Computed values

Q: What does DFT (PBE) give for a sheet of MgCaCl4?
A: The IP is 8.20 eV.

Task: estimate the PBE+U result for EuCo6Ga6 [P6/mmm].
Answer: ΔEf -0.20 eV per atom

Task: estimate the PET-OMat-S (machine-learned potential) result for In8As5Sb3 [Pm].
Answer: average volume per atom 32.2 Å3/atom

Task: estimate the r2SCAN meta-GGA result for NaBa3VO6 [R-3c].
Answer: net spin moment 0.00 μB/atom

Task: estimate the DFT (PBEsol) result for BaCaTi2O6 [Imm2] (+2% biaxial strain in the (100) plane, other dimensions held).
Answer: directional harmonic mean hole mass ⟨1/mh*⟩⁻¹ 1.359 mₑ, strain energy 8.573 meV per atom and average in-plane normal stress (+ tensile, − compressive) 5.657 GPa

Q: What does PET-OMat-S (machine-learned potential) give for ordered Mg0.5Zn0.5O [Cm, #8] (-2% uniaxial strain along [100])?
A: The strain energy is 1.803 meV per atom and the stress along the uniaxial loading direction (positive for tension) is -2.295 GPa.

Q: What does PET-MAD-S 1.6 (machine-learned potential) give for wurtzite ZnO (remark: without LO-TO splitting)?
A: The highest-frequency Γ mode without LO–TO splitting is 543 1/cm.
Measurements on it find a highest zone-centre phonon of 551.7 cm⁻¹ (single crystal, 10 K, inelastic neutron scattering).

Task: estimate the MS2 result for Ag2LiScCl6 [Fm-3m, #225].
Answer: theoretical minimum direct energy gap 2.144 eV

Task: estimate the HSEsol result for an ultrathin sheet of MoSSe.
Answer: theoretical minimum direct energy gap 2.006 eV

Q: What does MACE-MPA-0 (machine-learned potential) give for PbAu2O4 [I41/a, #88]?
A: The elastic constant C44 is 32.90 GPa, the VRH Poisson's ratio is 0.287, the longitudinal acoustic velocity (polycrystalline average) is 3.178 km s⁻¹, the aggregate shear-wave velocity VS is 1.737 km s⁻¹ and the Debye temperature (elastic) is 235.9 K.

Task: estimate the DFT-LDA result for Ba2ScTaO6 [Fm-3m, #225].
Answer: ΔEf -3.63 eV per atom

Task: estimate the rev-vdW-DF2 result for AlB5N6 [Amm2].
Answer: average volume per atom 9.8 Å3/atom

Task: estimate the PBE+D3(BJ) result for β-LuBO3 (+2% biaxial strain in the (0001) plane).
Answer: electron effective mass 0.44 mₑ

Task: estimate the MACE-MPA-0 (machine-learned potential) result for HfTi5N6 [P-1] (+2.4% biaxial strain in the (100) plane, other dimensions held).
Answer: strain energy 20.90 meV per atom and average in-plane normal stress (+ tensile, − compressive) 13.09 GPa

Task: estimate the SevenNet-l3i5 (machine-learned potential) result for ScGaO3 [R32, #155] (-1.2% biaxial strain in the (0001) plane).
Answer: lowest ω_opt(Γ) (< 0 if imaginary) 159.5 1/cm

Task: estimate the GFN1-xTB (tight binding) result for W2SSe3 [P-6m2].
Answer: average volume per atom 18.3 Å3/atom

Task: estimate the DFT (PBE) result for BeZnSeTe [P3m1, #156] (+1.5% biaxial strain in the (0001) plane) (remark: doubtful).
Answer: ε(0) 9.8

Task: estimate the PBE+D4 result for wurtzite CdSe [P63mc, #186].
Answer: Hill shear modulus 13.34 GPa, VRH-averaged elastic modulus E 36.67 GPa, elastic constant C11 67.05 GPa, elastic constant C12 42.37 GPa, elastic constant C13 35.53 GPa and elastic constant C33 79.21 GPa
Experimentally, CdSe (P63mc) has a shear modulus of 15.3 GPa, a Young's modulus of 42 GPa, a C11 of 74.1 GPa (hexagonal, single crystal, 298 K), a C12 of 46.09 GPa (wurtzite, single crystal, 298 K, adiabatic), a C13 of 39.3 GPa (hexagonal, single crystal, constant electric field) and a C33 of 84.51 GPa (wurtzite, single crystal, 298 K, adiabatic).

Task: estimate the DFT (PBE) result for ordered InP0.5As0.5 [P-4m2, #115].
Answer: average volume per atom 28.3 Å3/atom

Task: estimate the DFT (PBEsol) result for ordered GaP0.4As0.4Sb0.2 [I-4m2, #119].
Answer: directional harmonic mean hole mass ⟨1/mh*⟩⁻¹ 0.103 mₑ

Task: estimate the PW91 result for Ba2NF [P-3m1, #164] (+3% biaxial strain in the (0001) plane).
Answer: electron effective mass 0.32 mₑ

Task: estimate the rev-vdW-DF2 result for PCoS3 [P4mm, #99].
Answer: average volume per atom 17.8 Å3/atom

Q: What does PBE+D3(BJ) give for MoPI [P-6m2, #187]?
A: The average volume per atom is 19.9 Å3/atom.

Task: estimate the WC result for MgAl [R-3m] (on the lattice of InAl).
Answer: average DOS within approximately ±0.2 eV of the Fermi level 0.425 states/eV per atom and average Fermi velocity 11.72 10⁵ m/s

Q: What does DFT (PBE) give for LiBiO3 [R-3c]?
A: The ΔEf is -1.21 eV per atom.

Task: estimate the MACE-MPA-0 (machine-learned potential) result for Ca2TiSnO6 [P4/mmm, #123] (remark: without LO-TO splitting).
Answer: highest-frequency Γ mode without LO–TO splitting 807 1/cm

Q: What does SevenNet-0 (machine-learned potential) give for NbMoCSi [Pmn21, #31]?
A: The energy relative to the P3m1 ordering with 14% unlike pairs is -38.59 meV per atom.

Task: estimate the DFT (PBE) result for CrTaC2 [R-3m, #166] (spins ferromagnetic).
Answer: average volume per atom 10.1 Å3/atom

Task: estimate the r2SCAN meta-GGA result for spinel CuCrTiS4 [Imma, #74] (+1% biaxial strain in the (100) plane).
Answer: lattice parameter a 6.921 angstrom, unit-cell parameter b 7.163 angstrom, cell parameter along the c axis 10.01 angstrom, ρ 3.904 g cm⁻³, ⟨dNN⟩ 2.314 angstrom and min. Cu–1NN distance 2.264 angstrom
In experiments on unstrained CuCrTiS4 (spinel, Fd-3m), the density is 3.93 g/cm³ (X-ray density).

Task: estimate the DFT (PBE) result for PbHgTe2 [R-3m, #166] (at 1 GPa).
Answer: average DOS within approximately ±0.2 eV of the Fermi level 0.353 states/eV per atom and average Fermi velocity 6.398 10⁵ m/s

Q: What does SevenNet-l3i5 (machine-learned potential) give for Sn2PbSi [R3m]?
A: The Hill shear modulus is 12.03 GPa, the VRH-averaged elastic modulus E is 32.91 GPa, the elastic constant C11 is 56.81 GPa, the elastic constant C12 is 33.03 GPa, the elastic constant C13 is 32.31 GPa and the elastic constant C33 is 64.25 GPa.

Task: estimate the MACE-MPA-0 (machine-learned potential) result for SiO2 [P6322, #182].
Answer: average volume per atom 16.3 Å3/atom
Measurements on SiO2 (P3221) find a volume of 12.56 Å³/atom (298 K, diffraction).